## C12H14N4 [P-1]
r²SCAN+rVV10 results
remark: without LO-TO splitting
highest-frequency Γ mode without LO–TO splitting: 3221 cm^-1

## monoclinic Ag<sub>2</sub>BiZnF<sub>8</sub> [P2/m]
DFT-r2SCAN results
remark: has imaginary modes; without LO-TO splitting
highest-frequency Γ mode without LO–TO splitting: 423 cm^-1

## hexagonal CaNb<sub>4</sub>O<sub>11</sub> [P6<sub>3</sub>22]
DFT-r2SCAN results
remark: without LO-TO splitting
highest-frequency Γ mode without LO–TO splitting: 883 cm^-1

## defect chalcopyrite CdIn<sub>2</sub>Te<sub>4</sub> [I-4]
r²SCAN+rVV10 results
remark: without LO-TO splitting
highest-frequency Γ mode without LO–TO splitting: 177 cm^-1
experiment: CdIn2Te4 (I-42m): highest zone-centre phonon = 169 cm⁻¹ (infrared reflectivity)

## Ge5F12 [P21/c]
r²SCAN+rVV10 results
remark: without LO-TO splitting
highest-frequency Γ mode without LO–TO splitting: 679 cm^-1

## orthorhombic LaNi<sub>2</sub>In [Pmma]
DFT-r2SCAN results
remark: without LO-TO splitting
highest-frequency Γ mode without LO–TO splitting: 231 cm^-1

## trigonal Ge<sub>2</sub>As<sub>2</sub>Se<sub>5</sub> [P-3m1]
r²SCAN+rVV10 results
remark: has imaginary modes; without LO-TO splitting
highest-frequency Γ mode without LO–TO splitting: 234 cm^-1

## fresnoite-type Na<sub>2</sub>VO(P<sub>2</sub>O<sub>7</sub>)
r²SCAN+U results
remark: has imaginary modes; without LO-TO splitting
highest-frequency Γ mode without LO–TO splitting: 1224 cm^-1

## hexagonal MnScO<sub>3</sub>
r²SCAN+U results
remark: without LO-TO splitting
highest-frequency Γ mode without LO–TO splitting: 756 cm^-1

## trigonal YAg<sub>2</sub>ScO<sub>4</sub> [P-3m1]
DFT-r2SCAN results
remark: without LO-TO splitting
highest-frequency Γ mode without LO–TO splitting: 660 cm^-1

## monoclinic Li<sub>2</sub>CrF<sub>6</sub> [P2<sub>1</sub>/c]
r²SCAN+U results
remark: without LO-TO splitting
highest-frequency Γ mode without LO–TO splitting: 711 cm^-1

## trigonal BaAg<sub>2</sub>MgV<sub>2</sub>O<sub>8</sub> [P-3]
DFT-r2SCAN results
remark: without LO-TO splitting
highest-frequency Γ mode without LO–TO splitting: 878 cm^-1

## monoclinic Ba<sub>2</sub>SnSe<sub>2</sub>S<sub>2</sub> [P2<sub>1</sub>/m]
r²SCAN+rVV10 results
remark: without LO-TO splitting
highest-frequency Γ mode without LO–TO splitting: 370 cm^-1

## trigonal EuZn<sub>2</sub>As<sub>2</sub> [P-3m1]
DFT-r2SCAN results
remark: without LO-TO splitting
highest-frequency Γ mode without LO–TO splitting: 197 cm^-1

## SeF [P1]
r²SCAN+rVV10 results
remark: without LO-TO splitting
highest-frequency Γ mode without LO–TO splitting: 650 cm^-1

## monoclinic AgC<sub>12</sub>N<sub>2</sub>H<sub>8</sub>Cl [C2]
r²SCAN+rVV10 results
remark: without LO-TO splitting
highest-frequency Γ mode without LO–TO splitting: 3163 cm^-1

## Al(TeO3)F [P21/c]
DFT-r2SCAN results
remark: without LO-TO splitting
highest-frequency Γ mode without LO–TO splitting: 823 cm^-1

## orthorhombic BiAsS<sub>3</sub> [Pnma]
r²SCAN+rVV10 results
remark: has imaginary modes; without LO-TO splitting
highest-frequency Γ mode without LO–TO splitting: 366 cm^-1

## orthorhombic Ta<sub>2</sub>Sb<sub>2</sub>S<sub>7</sub> [Imm2]
r²SCAN+rVV10 results
remark: without LO-TO splitting
highest-frequency Γ mode without LO–TO splitting: 402 cm^-1

## trigonal MnTiTeO<sub>6</sub> [P-31c]
r²SCAN+U results
remark: without LO-TO splitting
highest-frequency Γ mode without LO–TO splitting: 711 cm^-1

## cubic In<sub>3</sub>Si<sub>23</sub> [Pm-3n]
DFT-r2SCAN results
remark: has imaginary modes; without LO-TO splitting
highest-frequency Γ mode without LO–TO splitting: 477 cm^-1

## MgScInS4 [Imma]
DFT-r2SCAN results
remark: without LO-TO splitting
highest-frequency Γ mode without LO–TO splitting: 378 cm^-1

## Sr2HfO4 [I41/acd]
DFT-r2SCAN results
remark: has imaginary modes; without LO-TO splitting
highest-frequency Γ mode without LO–TO splitting: 831 cm^-1

## orthorhombic SrTb<sub>2</sub>S<sub>4</sub> [Pnma]
DFT-r2SCAN results
remark: without LO-TO splitting
highest-frequency Γ mode without LO–TO splitting: 346 cm^-1